TlLaGeSe4 (Pbca): theory against experiment

Volume
- measured: 28.07 Å³/atom (175 K, diffraction)
- calculated, r2SCAN+rVV10: 28.09 Å³/atom